DFT results

BrInSb2Se4 (space group C2/m), on the r2SCAN+rVV10 structure
functional: G0W0 and the Wannier-Mott model, for the lowest exciton, which may be dark or indirect
remark: estimated for the indirect exciton, with the direct one at 1.76 eV, and with the binding by the Wannier–Mott model
calculated optical band gap: 1.67 eV
experiment: band gap = 1.35 eV (UV-vis diffuse reflectance)